Task: estimate the r2SCANh result for Cu2CdO4 in I41/a.
Answer: theoretical minimum direct energy gap 1.43 eV, calculated density 6.82 g/cm3 and decomposition energy ΔE_d (compound minus competing phases) 2 meV per atom

Q: What does DFT-HSE06 give for Ti7Ge3O20 in Cmmm?
A: The theoretical minimum direct energy gap is 3.04 eV and the theoretical SOC-corrected band gap is 3.04 eV.

Task: estimate the DFT-HSE06 result for MnCr2O4 in Fd-3m.
Answer: theoretical minimum direct energy gap 4.19 eV
Experimentally, it has a band gap of 2.5 eV (single crystal, 10 K, optical conductivity onset from reflectivity).

Q: What does DFT-HSE06 give for K3EuV2O8 in P21/m?
A: The theoretical minimum direct energy gap is 3.23 eV.